First-principles data

1. Ge₁₁Si (P3m1, trigonal), neutral Si-on-Ge antisite (Si_Ge) (site 7 of 11), 36-atom supercell, Ge-rich conditions: DFT (PBEsol) formation energy -0.06 eV
2. monoclinic KO₃Cl: r2SCAN meta-GGA shortest distance between two atoms 1.489 Å
3. BaCP₂ (R3̄m, rhombohedral), (101̄0)-oriented surface, 9.0 Å thin film: DFT-LDA (remark: doubtful: it includes the strain energy of another functional's geometry) surface energy 0.04 J/m2
4. Ta₄Co₂N (Fd3̄m, cubic): DFT (PBE) density of states within about 0.4 eV of the Fermi level 0.926 states/eV per atom, spin polarisation near the Fermi level -13.50 %, largest spin moment on one atom 0.832 μB
5. L12 LaSn₃ (Pm3̄m, cubic), (111)-oriented surface, 13.7 Å thin film: DFT-LDA (remark: doubtful: it includes the strain energy of another functional's geometry) surface energy 0.72 J/m2
6. Ge₄SOSeTe (Pm, monoclinic): HSE06@PBE computed band gap 0.78 eV
7. Co₃Pt₂Ni₃ (Pmmm, orthorhombic), Pd at the Ni position (Pd_Ni) (site 2 of 3), 16.7% Pd doping: r2SCAN meta-GGA density of states within about 0.4 eV of the Fermi level 0.827 states/eV per atom, spin polarisation near the Fermi level -67.94 %, net spin moment of the cell 17.98 μB, largest spin moment on one atom 2.124 μB
8. alpha-SrSi₂, (001)-oriented surface, 6.6 Å thin film: DFT (PBEsol) computed band gap 0.00 eV; vs lab value: bulk SrSi2 (P4132): band gap = 0.04 eV (infrared optical conductivity)
9. Cu₃Au₅ (I4/mmm, tetragonal), neutral Cu vacancy (V_Cu) (next to 10 Au and 2 Cu), 32-atom supercell, Au-rich conditions: PW91 (remark: doubtful: it includes the strain energy of another functional's geometry) formation energy 0.59 eV
10. CuSbS₂ (Pnma, orthorhombic), (100)-oriented surface, 6.0 Å thin film: DFT (PBEsol) surface energy 0.46 J/m2
11. double perovskite Cs₂AgInF₆, (110)-oriented surface, 12.7 Å thin film: DFT (PBEsol) surface energy 0.30 J/m2
12. Ir₂ZnB₂ (I4/mmm, tetragonal), (101)-oriented surface, 8.7 Å thin film: DFT (PBE) surface energy 2.11 J/m2